formula & symmetry & system & theory & remark & highest zone-center phonon frequency [cm⁻¹] & experimental value \\
\hline
monoclinic nickel diarsenide & C2/c & - & LDA & without LO-TO splitting & 332 & - \\
orthorhombic Pb$_2$SSe & Pmm2 & - & PET-OMAD-S (machine-learned potential) & without LO-TO splitting & 90 & - \\
EuSrVO4 & I4mm & - & PET-OMat-S (machine-learned potential) & without LO-TO splitting & 575 & - \\
trigonal HgCdSTe & P3m1 & - & PBE & without LO-TO splitting & 242 & - \\
MgZnTe2 & R3m & - & PBE & without LO-TO splitting & 254 & - \\
L10 NiFe & - & - & PET-OMat-S (machine-learned potential) & without LO-TO splitting & 284 & - \\
CuAu-type InMg & - & +2% biaxial (110) strain at constant perpendicular cell length & PET-OMat-S (machine-learned potential) & doubtful: it relaxed to a cell whose proportions differ from the given one's by over 8%; without LO-TO splitting & 170 & - \\
tetragonal PdPt$_2$Fe & P4/mmm & - & PBEsol & not the ground state; without LO-TO splitting & 220 & - \\
orthorhombic scandium niobate & Cmmm & - & SevenNet-0 (machine-learned potential) & without LO-TO splitting & 743 & - \\
rock-salt BaSe & Fm-3m & - & PBEsol & without LO-TO splitting & 109 & highest zone-centre phonon 100 cm⁻¹ (infrared reflection TO mode) \\
trigonal SnMg$_4$SiO$_8$ & P3m1 & - & rigid-ion Morse (force field) & without LO-TO splitting & 888 & - \\
CdCuB4H16 & Cmm2 & - & PET-OMat-S (machine-learned potential) & without LO-TO splitting & 2580 & - \\
LaY4P5 & R-3m & - & SevenNet-0 (machine-learned potential) & without LO-TO splitting & 299 & - \\
TaNbC2 & Cm & - & PET-OMat-S (machine-learned potential) & without LO-TO splitting & 649 & - \\
1T-HfSe2 & P-3m1 & +3% biaxial strain in the (0001) plane, other dimensions held & PBE+D3(BJ) & without LO-TO splitting & 204 & - \\
trigonal GaSrGeH & P3m1 & biaxial ε$_∥$ = +1%, (10$\bar{1}$0) plane & PBEsol & without LO-TO splitting & 1084 & - \\